DFT results

trigonal MoZrN₂ (P3̄m1, no. 164) (uniaxial strain ε = +1% along [0001]) was studied in PET-OMat-S (machine-learned potential), where its atomic volume equals 11 Å³ per atom.
rhombohedral InGaPBi (R3m, no. 160) was studied in PET-OMat-S (machine-learned potential), where its elastic stiffness constant C44 equals 19.20 GPa.
rhombohedral SnBi₂ZnO₆ (R3, no. 146) was studied in DFT-PBEsol, where its hole effective mass (harmonic mean over directions) equals 2.067 m₀.
Within PET-OMat-S (machine-learned potential), tetragonal NbCoLiO₄ (P4₃22, no. 95) is found to have an atomic volume of 11 Å³ per atom.
Within WC, triclinic BiSbAs₂O₁₀ (P1̄, no. 2) ((100) plane strained biaxially by -2%) is found to have an atomic volume of 14 Å³ per atom.
hcp Ru (P63/mmc) (+2% biaxial strain in the (0001) plane, other dimensions held) was studied in GFN1-xTB (tight binding), where its lowest ω_opt(Γ) (< 0 if imaginary) equals 148.2 cm^-1.
Within SevenNet-0+D3(BJ) (machine-learned potential), orthorhombic In₂O₂ClBr (Pmm2, no. 25) is found to have a lowest ω_opt(Γ) (< 0 if imaginary) of 39.68 cm^-1.
In the lab, NbN (Fm-3m) shows a bulk modulus of 319 GPa (on a polycrystal). Within DFT (LDA), δ-niobium nitride is found to have a B0 of 352 GPa.